[PBE] wurtzite CdS (P63mc), (11-20) surface, 4.2 Å film: E_surf = 0.27 J/m2
[WC] W, (111) surface plane, slab thickness = 10.9 Å: workfunction = 4.22 eV [expt.: work function = 4.47 eV ((111) face)]
[PBE+D3(BJ)] orthorhombic ZrTe5 (Cmcm), free-standing 2D crystal, 1L nanosheet: energy of cleavage = 0.37 J/m2
[HSE06@PBE] w-BN (P63mc): computed largest energy gap near the Fermi level = 6.598 eV, computed HOMO-LUMO gap = 6.598 eV [expt.: BN (phase not stated): band gap = 5.9 eV (298 K)]